We ran HSE06 hybrid DFT on Ba2ZrPtO6 (space group Fm-3m) and found that its calculated energy gap is 3.27 eV. When SrB2PtO6 (space group R-3) ((11-20) plane strained biaxially by +2%) is calculated with r²SCAN0, the calculated energy gap is 4.99 eV. We ran evGW@r²SCAN on Sc2InN3 (space group P-3m1) and found that its calculated energy gap is 2.47 eV. We ran DFT (PBEsol) on Zn2GaPN4 (space group I-4) and found that its calculated energy gap is 2.43 eV. When SnGe3SeTe3 (space group Pm) ((001) plane strained biaxially by -1%) is calculated with HSE06 hybrid DFT, the calculated energy gap is 0.46 eV. When Ag4Si (space group Im-3m) is calculated with HSE06 hybrid DFT, the calculated energy gap is 0.00 eV. We ran HSE06 hybrid DFT on ScTlSnBr6 (space group P312) (uniaxially strained by +0.75% along [1-100]) and found that its calculated energy gap is 3.51 eV. When HfMo3Zr2C2N4 (space group Amm2) is calculated with DFT-LDA, the calculated energy gap is 0.00 eV. We ran WC on Tl2ZrCl4Br2 (space group C2/m) and found that its calculated energy gap is 2.91 eV. When MgHfAg4 (space group Cmmm) (at 6 GPa) is calculated with HSE06 hybrid DFT, the calculated energy gap is 0.00 eV. When NaKInGaF6 (space group F-43m) ([001]–[110] shear strain: +3%) is calculated with rev-vdW-DF2, the calculated energy gap is 3.99 eV. When RhAsSe (space group P213) is calculated with DD-RSH-CAM, the calculated energy gap is 1.41 eV. As measured, ZrS3 (P21/m) has a band gap of 1.91 eV. We ran rev-vdW-DF2 on zirconium trisulfide (ZrS3) (space group P2_1/m) and found that its calculated energy gap is 1.05 eV. We ran HSE06 hybrid DFT on BaAuSn (space group Imm2) and found that its calculated energy gap is 0.00 eV. When CuAsS (space group Pmn2_1) is calculated with r²SCAN+rVV10, the calculated energy gap is 0.00 eV. When Fe5Ni (space group P4/mmm) (uniaxially strained by -3% along [001]) is calculated with HISS (remark: not the ground state), the calculated energy gap is 0.00 eV. When InAlPAs (space group P3m1) (P = 1 GPa) is calculated with DFT-LDA, the calculated energy gap is 1.08 eV. We ran DFT-LDA on ZrPdSi (space group Pnma) and found that its calculated energy gap is 0.00 eV. When Pb2Cd2S3Te (space group Pm) (uniaxially strained by +3% along [010]) is calculated with HSE06 hybrid DFT, the calculated energy gap is 1.77 eV. We ran PBE0-1/3 on Pb5S4Se (space group C2/m) and found that its calculated energy gap is 1.63 eV. When Cd2Be2S3Se (space group Amm2) is calculated with HSE06 hybrid DFT, the calculated energy gap is 2.52 eV. When CdGa4Bi4Te (space group R3m) (+3% biaxial strain in the (11-20) plane, other dimensions held) is calculated with HISS+SOC, the calculated energy gap is 0.00 eV. We ran r2SCAN meta-GGA on MnRhPtAl (space group F-43m) (constrained to the MnCoPtAl lattice) and found that its calculated energy gap is 0.00 eV. When SbSO (space group I4/mmm) is calculated with HSE06 hybrid DFT (remark: doubtful), the calculated energy gap is 0.38 eV.